Relaxed structures from a DFT study of Sc on Zr's site in Pb2ZrTiO6 (R3m)

They can include metastable forms and reference structures, such as a clean host or a free molecule. Learned potentials proposed many of the starting structures, and made any amorphous part.

A periodic cell (O36Pb12ScTi6Zr5, charge -1), relaxed in r2SCAN with forces of up to 0.17 eV/Å left:
60
Lattice="5.7339 -6.621 -4.7477 -2.867 8.2762 -4.7477 5.7339 6.621 4.7477" pbc="T T T"
O 4.161 2.385 -7.587
Ti 2.917 1.676 -6.266
O 5.669 -1.655 -5.321
O 4.249 0.824 -5.266
O 2.748 3.307 -5.306
O 4.344 5.742 -5.272
O 1.473 5.829 -5.326
O 7.169 5.815 -5.309
Pb 2.983 -1.633 -4.805
Pb 0.089 3.256 -4.815
Pb 5.783 3.322 -4.796
Zr 5.796 0.007 -3.881
Zr 8.64 4.943 -3.917
Zr 2.884 4.977 -3.888
O 4.271 -0.889 -2.881
O 7.25 -0.944 -2.864
O 5.73 1.75 -2.86
O 1.285 4.133 -2.899
O 7.004 4.165 -2.9
O 2.746 6.72 -2.852
O 8.478 6.683 -2.85
O 7.187 9.014 -2.886
O 1.493 9.096 -2.882
O 4.298 4.012 -2.846
O 4.183 9.067 -2.826
Pb 5.58 -3.255 -2.473
Pb 8.802 1.639 -2.479
Pb 5.943 6.618 -2.488
Pb 0.119 6.692 -2.469
Pb 2.971 1.698 -2.398
Ti 2.806 -1.661 -1.5
Ti 8.57 -1.662 -1.496
Ti 0.035 3.321 -1.512
Ti 5.776 3.311 -1.509
Ti 2.915 8.247 -1.51
O 2.951 -0.007 -0.564
O 8.644 -0.001 -0.563
O 1.458 2.534 -0.582
O 7.195 2.535 -0.559
O 5.679 4.967 -0.56
O 7.125 7.447 -0.575
O 1.395 7.452 -0.581
O 2.751 9.928 -0.567
O 10.085 2.431 -0.546
O 4.358 2.461 -0.541
O 4.254 7.482 -0.497
O 4.369 12.421 -0.467
Pb 5.504 0.037 -0.075
Pb 11.393 0.022 -0.035
Pb 2.944 4.884 -0.024
Sc 2.772 1.645 0.858
Zr 8.53 1.646 0.856
Zr 5.793 6.579 0.864
O 3.007 3.413 1.882
O 8.737 3.393 1.887
O 7.3 5.726 1.896
O 4.215 5.806 1.882
O 5.715 8.355 1.874
O 4.296 10.618 1.909
Pb 5.43 3.132 2.201

A periodic cell (O36Pb12ScTi6Zr5, charge +1), relaxed in r2SCAN with forces of up to 0.20 eV/Å left:
60
Lattice="5.7339 -6.621 -4.7477 -2.867 8.2762 -4.7477 5.7339 6.621 4.7477" pbc="T T T"
O 4.113 2.353 -7.601
Ti 2.947 1.655 -6.24
O 5.66 -1.653 -5.35
O 1.444 5.674 -5.347
O 4.276 5.815 -5.296
O 7.13 5.772 -5.288
O 4.2 0.764 -5.194
O 2.777 3.246 -5.203
Pb 0.216 3.305 -4.876
Pb 5.868 3.273 -4.921
Pb 3.032 -1.589 -4.825
Pb 8.455 8.24 -4.748
Zr 5.872 -0.049 -3.935
Zr 8.626 4.911 -3.93
Zr 2.923 5.028 -3.893
O 7.3 -1.054 -2.908
O 4.36 -0.986 -2.86
O 7.03 4.066 -2.87
O 1.247 4.204 -2.91
O 2.595 6.855 -2.929
O 3.964 9.148 -2.904
O 1.614 -0.837 -2.782
O 5.652 1.645 -2.796
O 8.443 6.64 -2.835
O 7.108 8.957 -2.832
O 4.236 4.05 -2.729
Pb 3.167 1.764 -2.613
Pb 0.081 6.456 -2.551
Pb 5.714 -3.23 -2.489
Pb 8.772 1.789 -2.481
Pb 6.011 6.569 -2.466
O 0.868 10.404 -2.485
Ti 2.89 -1.675 -1.496
Ti 8.625 -1.602 -1.493
Ti 0.015 3.279 -1.527
Ti 5.799 3.292 -1.498
Ti 3 8.181 -1.46
O 1.323 7.583 -0.661
O 7.183 2.441 -0.585
O 1.414 2.517 -0.613
O 2.774 9.869 -0.557
O 8.609 -0.024 -0.542
O 10.046 2.428 -0.519
O 4.334 2.455 -0.51
O 5.718 4.917 -0.503
O 4.254 7.35 -0.514
O 7.121 7.41 -0.545
O 4.352 12.405 -0.484
O 3.131 -0.129 -0.432
Pb 5.717 0.023 -0.291
Pb 3.152 4.788 -0.155
Sc 2.65 1.532 0.618
Zr 8.535 1.659 0.889
Zr 5.842 6.601 0.925
O 2.834 3.267 1.901
O 8.605 3.371 1.908
O 4.279 5.643 1.9
O 5.653 8.376 1.873
O 4.257 10.632 1.955
Pb 5.832 3.342 2.25

A periodic cell (O36Pb12ScTi6Zr5, charge +3), relaxed in r2SCAN with forces of up to 0.14 eV/Å left:
60
Lattice="5.7339 -6.621 -4.7477 -2.867 8.2762 -4.7477 5.7339 6.621 4.7477" pbc="T T T"
O 4.136 2.606 -7.538
Ti 2.963 1.705 -6.251
O 4.374 5.617 -5.4
O 1.379 5.684 -5.377
O 7.183 5.799 -5.355
O 5.539 -1.635 -5.309
O 4.211 0.836 -5.218
O 2.722 3.271 -5.197
Pb 3.026 -1.58 -4.963
Pb 5.839 3.317 -4.875
Pb 0.13 3.449 -4.894
Pb 5.683 -6.483 -4.747
Zr 5.849 -0.052 -3.907
Zr 8.582 4.987 -3.886
Zr 2.903 5.061 -3.921
O 7.298 -1.1 -2.891
O 4.156 -0.864 -2.864
O 5.65 1.698 -2.902
O 6.988 4.137 -2.852
O 1.231 4.242 -2.867
O 2.674 6.827 -2.939
O 4.224 4.063 -2.776
O 8.487 6.754 -2.847
O 7.113 9.089 -2.799
O 1.455 9.215 -2.805
O 4.071 9.167 -2.798
Pb 3.173 1.805 -2.722
Pb 8.7 1.941 -2.566
O 1.237 10.607 -2.564
Pb 5.742 -3.42 -2.521
Pb 0.136 6.527 -2.529
Pb 5.97 6.708 -2.487
Ti 2.959 -1.601 -1.565
Ti 0.012 3.315 -1.498
Ti 5.732 3.352 -1.501
Ti 2.939 8.283 -1.461
Ti 8.559 -1.526 -1.441
O 4.3 2.375 -0.611
O 7.098 2.408 -0.602
O 1.403 7.33 -0.608
O 4.263 12.258 -0.586
O 8.53 -0.042 -0.46
O 9.994 2.49 -0.488
O 5.677 4.9 -0.478
O 4.201 7.306 -0.502
O 7.122 7.395 -0.523
O 2.82 -0.137 -0.441
O 1.357 2.611 -0.447
O 2.723 9.768 -0.354
Pb 3.049 5.057 -0.29
Pb 5.726 0.258 -0.18
Sc 2.771 1.576 0.581
Zr 5.765 6.713 0.848
Zr 8.52 1.728 0.87
O 4.243 5.369 1.829
O 8.333 3.461 1.855
O 5.619 8.369 1.958
O 4.204 10.665 1.987
O 7.036 5.678 2.065
Pb 5.871 3.777 2.355

A periodic cell (O36Pb12ScTi6Zr5, atomic moments summing to 0.9 μB), relaxed in r2SCAN with forces of up to 0.17 eV/Å left:
60
Lattice="5.7339 -6.621 -4.7477 -2.867 8.2762 -4.7477 5.7339 6.621 4.7477" pbc="T T T"
O 4.131 2.419 -7.591
Ti 2.909 1.679 -6.262
O 5.629 -1.662 -5.316
O 4.254 0.834 -5.272
O 2.719 3.305 -5.295
O 4.353 5.713 -5.281
O 7.178 5.81 -5.327
O 1.493 5.858 -5.331
Pb 3.015 -1.607 -4.816
Pb 0.084 3.257 -4.837
Pb 5.76 3.331 -4.804
Zr 5.816 0.011 -3.882
Zr 2.886 4.971 -3.888
Zr 8.634 4.952 -3.918
O 3.025 -3.216 -2.862
O 7.24 -0.983 -2.863
O 4.277 -0.875 -2.884
O 5.73 1.745 -2.856
O 1.246 4.182 -2.902
O 6.983 4.175 -2.901
O 2.768 6.733 -2.867
O 8.495 6.686 -2.851
O 7.16 8.984 -2.879
O 1.489 9.108 -2.873
O 4.278 4 -2.831
O 4.167 9.098 -2.826
Pb 5.592 -3.216 -2.465
Pb 8.832 1.671 -2.484
Pb 0.098 6.635 -2.468
Pb 5.917 6.633 -2.481
Pb 3.022 1.679 -2.403
Ti 2.801 -1.674 -1.504
Ti 8.568 -1.65 -1.492
Ti 0.052 3.315 -1.516
Ti 5.793 3.315 -1.508
Ti 2.913 8.238 -1.509
O 2.966 -0.002 -0.566
O 8.626 -0.012 -0.552
O 1.48 2.552 -0.596
O 7.223 2.554 -0.571
O 1.409 7.424 -0.586
O 7.133 7.424 -0.57
O 2.736 9.922 -0.561
O 4.38 2.435 -0.535
O 10.11 2.386 -0.545
O 5.652 4.956 -0.541
O 4.272 7.49 -0.515
O 4.389 12.397 -0.457
Pb 5.474 0.038 -0.06
Pb 11.362 0.029 -0.012
Pb 2.985 4.883 -0.038
Sc 2.755 1.636 0.849
Zr 8.529 1.658 0.859
Zr 5.803 6.578 0.876
O 3.036 3.416 1.856
O 7.306 5.73 1.91
O 4.205 5.824 1.885
O 5.719 8.369 1.865
O 4.256 10.601 1.93
Pb 5.4 3.095 2.213

A periodic cell (O36Pb12ScTi6Zr5, charge +2, atomic moments summing to 0.9 μB), relaxed in r2SCAN with forces of up to 0.61 eV/Å left:
60
Lattice="5.7339 -6.621 -4.7477 -2.867 8.2762 -4.7477 5.7339 6.621 4.7477" pbc="T T T"
O 4.157 2.35 -7.595
Ti 2.969 1.656 -6.254
O 1.434 5.648 -5.354
O 5.662 -1.655 -5.348
O 4.272 5.822 -5.302
O 7.136 5.802 -5.266
O 4.198 0.762 -5.189
O 2.793 3.249 -5.206
Pb 3.04 -1.611 -4.854
Pb 0.227 3.293 -4.891
Pb 5.882 3.233 -4.84
Pb 8.473 8.247 -4.757
Zr 5.869 -0.063 -3.938
Zr 8.628 4.917 -3.928
Zr 2.92 5.028 -3.898
O 4.355 -1.016 -2.854
O 7.307 -1.036 -2.902
O 7.023 4.059 -2.882
O 1.254 4.181 -2.908
O 2.588 6.859 -2.932
O 3.958 9.147 -2.91
O 5.634 1.663 -2.828
O 8.455 6.64 -2.82
O 7.128 8.971 -2.833
O 4.228 4.043 -2.734
Pb 3.142 1.791 -2.646
Pb 0.077 6.455 -2.557
Pb 5.702 -3.241 -2.486
Pb 8.774 1.804 -2.495
Pb 6.018 6.565 -2.475
O 0.86 10.512 -2.447
Ti 2.916 -1.658 -1.503
Ti 8.629 -1.588 -1.479
Ti 0.012 3.277 -1.528
Ti 5.785 3.283 -1.483
Ti 2.996 8.178 -1.462
O 1.318 7.58 -0.66
O 8.617 -0.008 -0.551
O 7.17 2.436 -0.587
O 1.404 2.491 -0.612
O 2.753 9.877 -0.574
O 4.328 2.454 -0.498
O 10.03 2.454 -0.51
O 5.718 4.918 -0.515
O 4.229 7.327 -0.501
O 7.114 7.425 -0.537
O 4.329 12.398 -0.512
O 3.134 -0.146 -0.415
Pb 5.742 0.022 -0.279
Pb 3.163 4.853 -0.195
Sc 2.665 1.537 0.586
Zr 8.544 1.65 0.884
Zr 5.85 6.603 0.918
O 2.8 3.261 1.929
O 8.546 3.361 1.912
O 4.295 5.55 1.875
O 5.625 8.353 1.891
O 7.333 5.756 1.969
O 4.254 10.63 1.957
Pb 5.917 3.388 2.302

A periodic cell (O36Pb12ScTi6Zr5, charge +3), relaxed in r2SCAN with forces of up to 0.28 eV/Å left:
60
Lattice="5.7339 -6.621 -4.7477 -2.867 8.2762 -4.7477 5.7339 6.621 4.7477" pbc="T T T"
O 3.577 -0.036 -7.661
O 3.995 2.691 -7.621
Ti 2.863 1.765 -6.264
O 4.506 1.06 -5.395
O 2.607 3.322 -5.299
O 1.529 6.049 -5.345
O 5.44 -1.637 -5.248
O 4.43 5.625 -5.175
O 7.272 5.958 -5.192
Pb 5.74 3.308 -4.893
Zr 8.632 4.835 -3.896
Zr 2.81 5.044 -3.886
Zr 5.758 0.062 -3.818
O 3.197 -3.164 -2.897
O 3.917 -0.232 -2.896
O 0.725 1.809 -2.944
O 6.014 1.819 -2.871
O 0.976 4.816 -2.858
O 1.153 8.488 -2.897
O 7.124 -0.977 -2.763
O 3.844 3.566 -2.819
O 6.945 4.33 -2.83
O 3.206 6.67 -2.773
O 7.129 8.797 -2.841
O 4.059 9.256 -2.819
Pb 5.792 6.592 -2.567
Pb 5.798 -3.304 -2.532
Pb 8.613 1.486 -2.493
Pb -0.015 6.711 -2.273
Pb 2.862 1.661 -2.186
Ti 2.806 -1.721 -1.54
Ti 5.807 3.261 -1.475
Ti -0.077 3.361 -1.48
Ti 2.956 8.212 -1.485
Ti 8.62 -1.689 -1.433
O 2.536 0.045 -0.651
O 4.404 2.218 -0.554
O 1.569 2.752 -0.626
O 5.488 4.937 -0.566
O 1.509 7.204 -0.577
O 7.34 7.216 -0.642
O 2.589 9.886 -0.575
O 4.431 12.18 -0.604
O 8.449 -0.002 -0.496
O 10.198 2.316 -0.539
O 7.213 2.655 -0.476
O 4.378 7.691 -0.424
Pb 5.74 9.919 -0.151
Pb 5.64 0.002 -0.099
Pb 8.591 5.019 -0.148
Pb 2.903 4.895 -0.047
Zr 5.802 6.58 0.823
Sc 2.794 1.644 0.917
Zr 8.597 1.632 0.888
O 7.115 5.454 1.838
O 4.294 10.292 1.836
O 3.063 3.407 1.973
O 4.209 5.967 1.952
Pb 5.665 3.329 2.225
Pb 5.792 6.591 4.628

A periodic cell (O36Pb12ScTi6Zr5, charge +1), relaxed in HSE06 with forces of up to 0.15 eV/Å left:
60
Lattice="5.7339 -6.621 -4.7477 -2.867 8.2762 -4.7477 5.7339 6.621 4.7477" pbc="T T T"
O 4.099 2.348 -7.62
Ti 2.96 1.661 -6.234
O 5.676 -1.654 -5.363
O 1.443 5.702 -5.359
O 4.271 5.822 -5.307
O 7.118 5.772 -5.303
O 4.212 0.783 -5.231
O 2.781 3.246 -5.229
Pb 5.871 3.275 -4.898
Pb 3.031 -1.597 -4.777
Pb 0.209 3.303 -4.837
Pb 8.456 8.232 -4.699
Zr 5.872 -0.05 -3.92
Zr 8.631 4.907 -3.923
Zr 2.923 5.029 -3.892
O 4.347 -0.976 -2.884
O 7.29 -1.048 -2.907
O 7.039 4.065 -2.876
O 1.261 4.194 -2.918
O 8.438 6.634 -2.85
O 2.614 6.842 -2.928
O 7.1 8.961 -2.854
O 3.971 9.138 -2.91
O 5.661 1.652 -2.828
O 4.243 4.053 -2.765
Pb 3.204 1.785 -2.599
Pb 5.701 -3.226 -2.455
Pb 8.78 1.792 -2.466
Pb 0.093 6.454 -2.515
O 0.856 10.398 -2.518
Pb 6.03 6.571 -2.448
Ti 2.877 -1.669 -1.474
Ti 8.626 -1.596 -1.478
Ti 0.011 3.282 -1.515
Ti 5.8 3.293 -1.487
Ti 3.014 8.18 -1.445
O 1.349 7.556 -0.66
O 7.16 2.438 -0.583
O 1.383 2.519 -0.606
O 4.328 2.459 -0.556
O 2.784 9.863 -0.562
O 8.577 -0.037 -0.549
O 10.029 2.445 -0.542
O 5.719 4.91 -0.515
O 4.251 7.364 -0.513
O 7.129 7.408 -0.548
O 4.35 12.402 -0.496
O 3.086 -0.128 -0.447
Pb 5.737 0.007 -0.254
Pb 3.168 4.811 -0.11
Sc 2.637 1.538 0.61
Zr 8.536 1.662 0.895
Zr 5.85 6.603 0.937
O 2.85 3.24 1.895
O 8.59 3.365 1.9
O 4.27 5.653 1.883
O 5.662 8.372 1.868
O 4.267 10.63 1.931
O 7.332 5.765 1.957
Pb 5.824 3.336 2.27

A periodic cell (O36Pb12ScTi6Zr5, net moment 1 μB), relaxed in HSE06:
60
Lattice="5.7339 -6.621 -4.7477 -2.867 8.2762 -4.7477 5.7339 6.621 4.7477" pbc="T T T"
O 4.128 2.412 -7.606
Ti 2.92 1.683 -6.246
O 5.655 -1.67 -5.331
O 4.253 0.837 -5.296
O 2.742 3.301 -5.308
O 4.346 5.733 -5.296
O 7.168 5.804 -5.346
O 1.481 5.853 -5.349
Pb 3.007 -1.62 -4.765
Pb 0.08 3.26 -4.789
Pb 5.76 3.33 -4.752
Pb 8.504 8.313 -4.714
Zr 5.818 0.011 -3.87
Zr 2.881 4.976 -3.88
Zr 8.631 4.954 -3.906
O 7.244 -0.971 -2.871
O 4.275 -0.876 -2.91
O 5.742 1.745 -2.87
O 4.287 4.021 -2.852
O 1.265 4.165 -2.904
O 7 4.163 -2.904
O 2.771 6.739 -2.883
O 8.503 6.689 -2.87
O 7.164 8.994 -2.896
O 1.484 9.102 -2.891
O 4.167 9.086 -2.844
Pb 8.834 1.674 -2.462
Pb 5.924 6.635 -2.459
Pb 2.514 11.367 -2.511
Pb 5.592 -3.212 -2.442
Pb 3.023 1.68 -2.389
Pb 0.093 6.638 -2.441
Ti 2.793 -1.675 -1.492
Ti 8.566 -1.647 -1.478
Ti 0.051 3.315 -1.5
Ti 5.796 3.316 -1.492
Ti 2.915 8.241 -1.494
O 2.957 -0.015 -0.576
O 8.611 -0.023 -0.568
O 4.374 2.442 -0.568
O 10.098 2.401 -0.568
O 1.462 2.541 -0.6
O 7.204 2.541 -0.579
O 5.67 4.949 -0.552
O 1.411 7.43 -0.599
O 7.142 7.432 -0.585
O 2.749 9.926 -0.582
O 4.259 7.491 -0.54
O 4.384 12.406 -0.48
Pb 5.47 0.046 -0.007
Pb 2.985 4.888 0.013
Sc 2.753 1.631 0.856
Zr 8.522 1.654 0.866
Zr 5.808 6.581 0.883
O 3.029 3.409 1.846
O 8.735 3.398 1.875
O 7.3 5.728 1.898
O 4.214 5.811 1.863
O 5.727 8.366 1.852
O 4.272 10.614 1.905

A periodic cell (O36Pb12ScTi6Zr5, charge -1), relaxed in HSE06:
60
Lattice="5.7339 -6.621 -4.7477 -2.867 8.2762 -4.7477 5.7339 6.621 4.7477" pbc="T T T"
O 4.157 2.383 -7.599
Ti 2.927 1.682 -6.25
O 5.687 -1.662 -5.333
O 4.25 0.831 -5.289
O 2.764 3.302 -5.318
O 1.461 5.826 -5.344
O 4.337 5.754 -5.289
O 7.158 5.803 -5.33
Pb 2.978 -1.643 -4.757
Pb 0.081 3.262 -4.775
Pb 5.775 3.325 -4.752
Zr 5.796 0.009 -3.87
Zr 2.884 4.983 -3.874
Zr 8.64 4.951 -3.904
O 4.27 -0.891 -2.904
O 7.247 -0.938 -2.871
O 5.74 1.749 -2.873
O 4.307 4.03 -2.862
O 1.295 4.122 -2.907
O 7.018 4.151 -2.906
O 2.755 6.722 -2.862
O 8.485 6.685 -2.865
O 7.189 9.019 -2.901
O 1.488 9.091 -2.898
O 4.185 9.062 -2.841
Pb 8.807 1.638 -2.454
Pb 5.949 6.62 -2.466
Pb 5.577 -3.252 -2.448
Pb 2.975 1.699 -2.38
Pb 0.118 6.702 -2.447
Ti 2.799 -1.662 -1.487
Ti 8.569 -1.667 -1.481
Ti 0.034 3.324 -1.495
Ti 5.777 3.309 -1.492
Ti 2.917 8.254 -1.496
O 2.935 -0.018 -0.581
O 8.63 -0.014 -0.579
O 10.079 2.44 -0.57
O 1.444 2.526 -0.592
O 4.354 2.467 -0.57
O 7.182 2.526 -0.569
O 5.699 4.959 -0.572
O 1.397 7.458 -0.592
O 7.134 7.451 -0.587
O 2.762 9.928 -0.577
O 4.246 7.487 -0.526
O 4.365 12.423 -0.489
Pb 5.513 0.044 -0.031
Pb 11.403 0.023 0.011
Pb 2.943 4.89 0.016
Sc 2.772 1.639 0.869
Zr 8.529 1.642 0.867
Zr 5.792 6.584 0.872
O 2.995 3.409 1.866
O 8.715 3.388 1.871
O 7.291 5.727 1.886
O 4.221 5.795 1.863
O 5.721 8.357 1.858
O 4.305 10.629 1.891
Pb 5.416 3.126 2.225

A periodic cell (O36Pb12ScTi6Zr5, net moment 1 μB), relaxed in HSE06 with forces of up to 0.12 eV/Å left:
60
Lattice="5.7339 -6.621 -4.7477 -2.867 8.2762 -4.7477 5.7339 6.621 4.7477" pbc="T T T"
O 4.166 2.366 -7.615
Ti 2.906 1.699 -6.253
O 5.694 -1.668 -5.343
O 4.247 0.828 -5.294
O 2.748 3.31 -5.348
O 7.17 5.815 -5.321
O 1.475 5.884 -5.343
O 4.357 5.718 -5.25
Pb 3.012 -1.578 -4.815
Pb 5.744 3.315 -4.781
Zr 5.802 0.011 -3.867
Zr 8.632 4.941 -3.906
Zr 2.809 4.996 -3.894
O 4.273 -0.932 -2.947
O 1.242 4.137 -2.944
O 6.958 4.14 -2.925
O 8.488 6.662 -2.861
O 1.465 9.028 -2.899
O 7.183 8.975 -2.898
O 4.181 9.072 -2.856
O 7.222 -0.969 -2.846
O 5.674 1.716 -2.814
O 4.157 3.864 -2.835
O 2.8 6.694 -2.833
Pb 8.873 1.604 -2.465
Pb 5.935 6.668 -2.481
Pb 5.644 -3.186 -2.449
Pb 0.079 6.768 -2.443
Pb 3.122 1.814 -2.226
Ti 2.796 -1.71 -1.561
Ti 8.578 -1.665 -1.462
Ti 0.031 3.349 -1.526
Ti 5.857 3.324 -1.472
Ti 2.915 8.249 -1.499
O 2.948 0.081 -0.712
O 1.527 2.561 -0.664
O 8.616 -0.016 -0.565
O 10.116 2.432 -0.554
O 7.214 2.555 -0.552
O 5.681 4.968 -0.594
O 7.136 7.447 -0.588
O 1.395 7.47 -0.567
O 2.754 9.946 -0.6
O 4.402 2.478 -0.5
O 4.251 7.509 -0.522
O 4.378 12.464 -0.478
Pb 5.788 9.841 -0.054
Pb 11.433 0.001 -0.01
Pb 5.577 0.05 -0.023
Pb 2.955 4.91 0.018
Sc 2.789 1.658 0.901
Zr 8.563 1.653 0.875
Zr 5.813 6.578 0.872
O 2.997 3.404 1.896
O 8.711 3.377 1.923
O 7.288 5.685 1.859
O 4.216 5.806 1.87
O 5.714 8.348 1.851
O 4.274 10.603 1.902
Pb 5.446 3.149 2.232

A periodic cell (O36Pb12ScTi6Zr5, charge +3), relaxed in HSE06 with forces of up to 0.15 eV/Å left:
60
Lattice="5.7339 -6.621 -4.7477 -2.867 8.2762 -4.7477 5.7339 6.621 4.7477" pbc="T T T"
O 4.151 2.565 -7.553
Pb 2.88 4.821 -7.219
Ti 2.983 1.696 -6.244
O 1.356 5.678 -5.382
O 4.348 5.676 -5.391
O 5.57 -1.635 -5.339
O 7.164 5.812 -5.346
O 4.197 0.82 -5.235
O 2.743 3.281 -5.244
Pb 3.053 -1.614 -4.928
Pb 5.864 3.288 -4.851
Pb 0.113 3.465 -4.855
Pb 5.676 -6.476 -4.704
Zr 5.858 -0.064 -3.903
Zr 2.895 5.048 -3.909
Zr 8.567 4.991 -3.855
O 7.316 -1.065 -2.895
O 4.156 -0.927 -2.884
O 5.629 1.682 -2.93
O 7.003 4.079 -2.857
O 1.241 4.192 -2.88
O 2.639 6.787 -2.924
O 7.147 9.113 -2.852
O 4.239 4.053 -2.821
O 8.457 6.747 -2.833
O 4.17 8.992 -2.794
O 1.518 9.287 -2.845
Pb 3.192 1.827 -2.708
O 1.322 10.667 -2.675
Pb 8.721 1.949 -2.523
Pb 0.153 6.523 -2.497
Pb 5.96 6.762 -2.489
Ti 2.974 -1.604 -1.564
Ti 0.023 3.304 -1.482
Ti 5.728 3.353 -1.484
Ti 8.529 -1.504 -1.436
Ti 2.946 8.29 -1.449
O 4.265 2.398 -0.666
O 7.05 2.398 -0.563
O 1.368 7.383 -0.607
O 4.226 12.301 -0.564
O 2.865 -0.129 -0.483
O 8.54 -0.025 -0.496
O 9.954 2.543 -0.496
O 5.65 4.907 -0.525
O 4.157 7.289 -0.463
O 7.093 7.442 -0.525
O 1.331 2.578 -0.447
O 2.762 9.783 -0.413
Pb 3.088 5.063 -0.28
Pb 5.74 0.23 -0.126
Sc 2.783 1.556 0.571
Zr 5.774 6.741 0.835
Zr 8.493 1.731 0.899
O 4.248 5.335 1.825
O 8.268 3.428 1.895
O 7.02 5.658 2.026
O 5.589 8.365 1.958
O 4.218 10.682 1.964
Pb 5.814 3.881 2.461

A periodic cell (O36Pb12ScTi6Zr5, charge +2, net moment 1 μB), relaxed in HSE06 with forces of up to 0.14 eV/Å left:
60
Lattice="5.7339 -6.621 -4.7477 -2.867 8.2762 -4.7477 5.7339 6.621 4.7477" pbc="T T T"
O 4.162 2.345 -7.614
Ti 2.99 1.67 -6.251
O 5.657 -1.656 -5.363
O 1.436 5.68 -5.361
O 4.268 5.84 -5.316
O 7.121 5.814 -5.285
O 4.207 0.775 -5.226
O 2.803 3.253 -5.239
Pb 3.036 -1.603 -4.827
Pb 0.212 3.307 -4.839
Pb 5.86 3.218 -4.745
Pb 8.497 8.218 -4.713
Zr 5.864 -0.077 -3.918
Zr 8.621 4.909 -3.933
Zr 2.913 5.034 -3.901
O 4.32 -1.003 -2.88
O 7.295 -1.043 -2.909
O 5.638 1.665 -2.855
O 7.036 4.044 -2.863
O 1.273 4.162 -2.913
O 2.615 6.836 -2.925
O 7.147 8.983 -2.861
O 3.997 9.108 -2.902
O 4.253 4.033 -2.794
O 8.465 6.64 -2.839
Pb 3.181 1.814 -2.656
Pb 5.663 -3.247 -2.454
Pb 8.782 1.828 -2.489
Pb 0.086 6.467 -2.516
Pb 6.061 6.575 -2.458
O 0.811 10.5 -2.497
Ti 2.912 -1.647 -1.488
Ti 8.638 -1.563 -1.456
Ti 0.001 3.281 -1.524
Ti 5.769 3.278 -1.44
Ti 3.009 8.19 -1.441
O 1.355 7.519 -0.651
O 7.119 2.426 -0.555
O 1.349 2.489 -0.608
O 2.781 9.849 -0.558
O 3.075 -0.143 -0.452
O 8.575 -0.007 -0.547
O 4.29 2.449 -0.538
O 9.995 2.48 -0.538
O 5.683 4.904 -0.516
O 4.223 7.322 -0.504
O 7.122 7.412 -0.536
O 4.331 12.386 -0.523
Pb 5.832 -0.006 -0.233
Pb 3.171 4.964 -0.18
Sc 2.638 1.536 0.531
Zr 8.555 1.656 0.892
Zr 5.846 6.608 0.926
O 8.558 3.354 1.913
O 4.255 5.58 1.856
O 5.625 8.354 1.879
O 4.273 10.642 1.922
O 2.84 3.201 1.952
O 7.291 5.713 1.96
Pb 5.999 3.422 2.287

A periodic cell (O36Pb12ScTi6Zr5, charge +3), relaxed in HSE06:
60
Lattice="5.7339 -6.621 -4.7477 -2.867 8.2762 -4.7477 5.7339 6.621 4.7477" pbc="T T T"
O 3.632 -0.077 -7.686
O 3.978 2.676 -7.653
Ti 2.854 1.798 -6.27
O 4.525 1.071 -5.445
O 1.511 6.059 -5.364
O 2.619 3.324 -5.333
O 5.442 -1.649 -5.213
O 4.409 5.656 -5.177
O 7.245 5.913 -5.207
Pb 5.796 3.313 -4.865
Zr 8.654 4.823 -3.872
Zr 2.779 5.056 -3.874
Zr 5.759 0.091 -3.823
O 0.753 1.768 -2.963
O 3.186 -3.172 -2.899
O 3.912 -0.159 -2.93
O 5.993 1.857 -2.887
O 1.107 8.481 -2.927
O 7.122 -0.928 -2.767
O 3.722 3.541 -2.84
O 6.982 4.322 -2.821
O 0.956 4.902 -2.848
O 3.201 6.676 -2.78
O 7.125 8.804 -2.842
O 4.078 9.237 -2.81
Pb 5.818 -3.312 -2.515
Pb 8.62 1.423 -2.464
Pb 5.817 6.579 -2.541
Pb -0.013 6.745 -2.287
Pb 2.842 1.667 -2.199
Ti 2.799 -1.737 -1.542
Ti 2.978 8.2 -1.468
Ti 8.611 -1.715 -1.404
Ti 5.825 3.234 -1.435
Ti -0.096 3.386 -1.437
O 2.52 0.063 -0.691
O 7.354 7.223 -0.672
O 4.388 2.229 -0.566
O 1.553 2.748 -0.645
O 5.521 4.925 -0.584
O 1.502 7.234 -0.591
O 2.628 9.87 -0.568
O 4.426 12.192 -0.636
O 8.48 -0.016 -0.5
O 10.199 2.332 -0.54
O 7.195 2.618 -0.47
O 4.38 7.674 -0.435
Pb 0.063 -0.019 -0.095
Pb 5.637 -0.002 -0.063
Pb 8.598 5.032 -0.118
Pb 5.732 9.885 -0.111
Pb 2.899 4.883 -0.005
Zr 5.825 6.563 0.831
Sc 2.777 1.647 0.91
Zr 8.598 1.62 0.916
O 7.129 5.442 1.819
O 4.318 10.283 1.836
O 4.238 5.958 1.934
O 3.012 3.416 1.965
Pb 5.669 3.349 2.258
